Simulation summary

In the lab, ScSb (Fm-3m) shows a volume of 24.87 Å³/atom (diffraction). At the PBE level, NaCl-type ScSb shows a mean atomic volume of 25.6 Å³/atom. Experimentally, TiAu (Pm-3m) has a volume of 17.23 Å³/atom (diffraction). At the SevenNet-0 (machine-learned potential) level, B2 TiAu [Pm-3m, no. 221] shows a mean atomic volume of 17.6 Å³/atom. Experiment gives unstrained ZnTe (F-43m) a volume of 28.22 Å³/atom (diffraction). At the PBE level, cubic ZnTe (uniaxial strain ε = +1.6% along [001]) shows a mean atomic volume of 29.7 Å³/atom. According to LDA, tetragonal ordered PbS0.5Se0.5 [P4/nmm, no. 129] (at a pressure of 1.5 GPa) has a mean atomic volume of 25.1 Å³/atom. Experimentally, PtIn2 (Fm-3m) has a volume of 21.48 Å³/atom (diffraction). According to PET-OMat-S (machine-learned potential), cubic PtIn2 [Fm-3m, no. 225] has a mean atomic volume of 22.5 Å³/atom. At the PBEsol level, Au2PbPSb [Amm2] shows a mean atomic volume of 25.2 Å³/atom. According to MACE-MPA-0 (machine-learned potential), orthorhombic ordered Si0.5Ge0.5 [Pmma, no. 51] (+1.2% equibiaxial strain in (100)) has a mean atomic volume of 22.1 Å³/atom. According to PBE, monoclinic In6N5Sb [Cm, no. 8] has a mean atomic volume of 18.7 Å³/atom. As measured, PdS2 (Pbca) has a volume of 18.99 Å³/atom (diffraction). At the PBEsol level, pyrite-type PdS2 shows a mean atomic volume of 16.7 Å³/atom. At the r2SCAN+SOC level, rhombohedral SrSc2NbO6 [R32, no. 155] (at a pressure of 6 GPa) shows a mean atomic volume of 12.2 Å³/atom. At the LDA level, tetragonal NbP [I41md, no. 109] (uniaxial strain ε = -2% along [001]) shows a mean atomic volume of 15.4 Å³/atom. At the LDA level, tetragonal Cd2ZnS2Se [I-4m2, no. 119] (-1% equibiaxial strain in (001)) shows a mean atomic volume of 23.2 Å³/atom. At the PBEsol level, monoclinic Hf2VPtSi4 [Pm, no. 6] (uniaxial strain ε = +1% along [100]) shows a mean atomic volume of 15.7 Å³/atom. At the LDA level, cubic SrSbO3 [Pm-3m, no. 221] shows a mean atomic volume of 14.4 Å³/atom. Measurements on unstrained Sr2MgB2O6 (C2/m) find a volume of 11.35 Å³/atom (113 K, diffraction). At the MACE-MPA-0 (machine-learned potential) level, monoclinic Sr2MgB2O6 [C2/m, no. 12] (-0.75% equibiaxial strain in (010)) shows a mean atomic volume of 11.6 Å³/atom. At the LDA level, tetragonal BiAlO3 [P4mm, no. 99] (at a pressure of 2 GPa) (remark: doubtful: it relaxed to a cell whose proportions differ from the given one's by over 8%) shows a mean atomic volume of 10.6 Å³/atom. At the rev-vdW-DF2 level, Pb4SSe2Te [Pm] shows a mean atomic volume of 30.2 Å³/atom. At the PBEsol level, rhombohedral KLiTa2O6 [R3, no. 146] shows a mean atomic volume of 12.3 Å³/atom. According to PBEsol, trigonal Zr2MoN3 [P-3m1, no. 164] (uniaxial strain ε = -0.8% along [0001]) has a mean atomic volume of 11.0 Å³/atom. As measured, ScAg (Pm-3m) has a volume of 19.86 Å³/atom (diffraction). At the PBE level, B2 ScAg [Pm-3m, no. 221] shows a mean atomic volume of 20.2 Å³/atom. Experimentally, CaTiO3 (Pnma) has a volume of 11.18 Å³/atom (298 K, diffraction). According to PBE+U, cubic CaTiO3 [Pm-3m] has a mean atomic volume of 11.7 Å³/atom. According to PBE+D3(BJ), rhombohedral Al2Se2Te [R3m, no. 160] has a mean atomic volume of 22.7 Å³/atom. Experiment gives V3Sn (Pm-3n) a volume of 15.39 Å³/atom (diffraction). At the r2SCAN level, A15 V3Sn [Pm-3n] shows a mean atomic volume of 15.1 Å³/atom. According to PBEsol, cubic Pt3Sn7 [Im-3m, no. 229] has a mean atomic volume of 22.3 Å³/atom. At the PBE level, orthorhombic NaAgH2S2 [Pccm, no. 49] shows a mean atomic volume of 20.6 Å³/atom. In experiments on unstrained PdSe (P42/mbc), the volume is 19.50 Å³/atom (153 K, diffraction). At the PET-OMAD-S (machine-learned potential) level, tetragonal PdSe [P42/m, no. 84] (-1.5% equibiaxial strain in (001)) shows a mean atomic volume of 19.2 Å³/atom. According to GFN1-xTB (tight binding), trigonal PbSi3C4 [P3m1, no. 156] has a mean atomic volume of 12.6 Å³/atom. At the PBE level, YCu4Al8 [I4/mmm] shows a mean atomic volume of 15.4 Å³/atom. In experiments on Cu (Fm-3m), the volume is 11.81 Å³/atom (diffraction). At the PBEsol level, cubic Cu [Fm-3m, no. 225] shows a mean atomic volume of 11.4 Å³/atom. According to rev-vdW-DF2, trigonal ordered GaTe0.5Se0.5 [P3m1, no. 156] has a mean atomic volume of 27.8 Å³/atom. In experiments on MoP (P-6m2), the volume is 14.35 Å³/atom (diffraction). At the optB88-vdW level, WC-type MoP shows a mean atomic volume of 14.8 Å³/atom. At the PET-OMAD-S (machine-learned potential) level, orthorhombic SrBi [Cmcm, no. 63] shows a mean atomic volume of 35.7 Å³/atom.